{"formula": "monoclinic CaAsO₂Cl", "sg": "#11", "xc": "PBEsol+D3(BJ)", "cell volume per atom [Å^3/atom]": 16.9}
{"formula": "monoclinic BiY₃S₄Se₂", "sg": "#6", "xc": "r2SCAN+D3(BJ)", "cell volume per atom [Å^3/atom]": 26.6}
{"formula": "tetragonal AlGaP₂", "sg": "#122", "xc": "MS2", "cell volume per atom [Å^3/atom]": 20.6}
{"formula": "Mg2Hg2SeS3", "sg": "Pm", "xc": "PET-OMAD-S (machine-learned potential)", "cell volume per atom [Å^3/atom]": 24.7}
{"formula": "orthorhombic AlCoRu", "sg": "#63", "case": "+1.6% (001) biaxial strain", "xc": "r2SCAN+rVV10", "cell volume per atom [Å^3/atom]": 13.1}
{"formula": "C40 vanadium disilicide", "experimental value": "volume = 12.82 Å³/atom (diffraction)", "xc": "LDA", "cell volume per atom [Å^3/atom]": 12.3}
{"formula": "rhombohedral HgMg₂O₃", "sg": "#166", "xc": "GGA-PBEsol", "cell volume per atom [Å^3/atom]": 11.8}
{"formula": "tetragonal HgPdZr₄", "sg": "#123", "xc": "BEEF-vdW", "cell volume per atom [Å^3/atom]": 21.7}
{"formula": "SrAsH", "sg": "R3m", "xc": "r²SCAN", "cell volume per atom [Å^3/atom]": 22.4}
{"formula": "tetragonal ZrBaN₂", "sg": "#129", "xc": "r²SCAN", "cell volume per atom [Å^3/atom]": 18.3}
{"formula": "ScSe", "sg": "P63/mmc", "experimental value": "ScSe (Fm-3m): volume = 20.09 Å³/atom (diffraction)", "xc": "r2SCAN-L", "cell volume per atom [Å^3/atom]": 20.6}
{"formula": "rhombohedral AuSr₂P", "sg": "#160", "xc": "r²SCAN", "cell volume per atom [Å^3/atom]": 31.9}
{"formula": "monoclinic CdLiNaO₂", "sg": "#12", "case": "+0.75% (001) biaxial strain", "xc": "HSE", "cell volume per atom [Å^3/atom]": 13.1}
{"formula": "rhombohedral Sn₂ZnPb₂S₅", "sg": "#166", "xc": "GGA-PBEsol", "cell volume per atom [Å^3/atom]": 22.8}
{"formula": "10H-silicon carbide", "sg": "#156", "case": "under 4 GPa", "experimental value": "SiC (P3m1) at ambient pressure: volume = 10.34 Å³/atom (diffraction)", "xc": "HSE", "cell volume per atom [Å^3/atom]": 10.1}
{"formula": "monoclinic CdZnBa₄", "sg": "#10", "xc": "WC", "remark": "doubtful: it relaxed to a cell whose proportions differ from the given one's by over 8%", "cell volume per atom [Å^3/atom]": 37.9}
{"formula": "trigonal GaIn₂Te₃", "sg": "#164", "xc": "vdW-DF2", "cell volume per atom [Å^3/atom]": 34.3}
{"formula": "tetragonal GaZnMn", "sg": "#129", "xc": "HSE", "remark": "doubtful", "cell volume per atom [Å^3/atom]": 16.9}
{"formula": "Ta2Al3Sn", "sg": "Fmmm", "xc": "r²SCAN", "cell volume per atom [Å^3/atom]": 21.7}
{"formula": "tetragonal Sc₂CdSiN₄", "sg": "#121", "case": "under 10 GPa", "xc": "PET-MAD-S 1.6 (machine-learned potential)", "cell volume per atom [Å^3/atom]": 12.4}
{"formula": "NiPtPd8Bi2", "sg": "C2/m", "case": "at 4.5 GPa", "xc": "HSE", "cell volume per atom [Å^3/atom]": 15.5}
{"formula": "D022 VAl3", "sg": "I4/mmm", "case": "+0.8% uniaxial strain along [100]", "xc": "HSE", "cell volume per atom [Å^3/atom]": 14.4}
{"formula": "tetragonal Ga₃Y₆Mg₂Si", "sg": "#107", "xc": "LDA", "cell volume per atom [Å^3/atom]": 22.3}
{"formula": "Li2BeZnSb2", "sg": "P-4m2", "xc": "SOGGA", "cell volume per atom [Å^3/atom]": 19.1}
{"formula": "Cu2ZnSiS4", "sg": "Pmn21", "case": "-1.5% biaxial strain in the (001) plane", "experimental value": "unstrained Cu2ZnSiS4 (Pmn21): volume = 18.26 Å³/atom (296 K, diffraction)", "xc": "GGA-PBEsol", "cell volume per atom [Å^3/atom]": 17.2}
{"formula": "trigonal AlInSrGe₂", "sg": "#156", "xc": "WC", "cell volume per atom [Å^3/atom]": 24.6}
{"formula": "rhombohedral BaGeF", "sg": "#166", "xc": "HSE12s", "cell volume per atom [Å^3/atom]": 23.9}
{"formula": "orthorhombic Mg₂PN₃", "sg": "#36", "case": "-2% (100) biaxial strain", "experimental value": "unstrained Mg2PN3 (Cmc21): volume = 10.87 Å³/atom (diffraction)", "xc": "r²SCAN", "cell volume per atom [Å^3/atom]": 10.4}
{"formula": "alpha-lanthanum sulfide", "experimental value": "volume = 25.78 Å³/atom (diffraction)", "xc": "r2SCAN+SOC", "cell volume per atom [Å^3/atom]": 25.3}
{"formula": "Mo2Si3C5", "sg": "R3m", "case": "+2% biaxial strain in the (0001) plane", "xc": "r2SCAN+SOC", "cell volume per atom [Å^3/atom]": 11.6}
{"formula": "PtIn2", "sg": "Fm-3m", "experimental value": "volume = 21.37 Å³/atom (diffraction)", "xc": "r²SCAN", "cell volume per atom [Å^3/atom]": 21.9}
{"formula": "orthorhombic lithium zinc arsenide", "sg": "#36", "xc": "vdW-DF2", "cell volume per atom [Å^3/atom]": 19.2}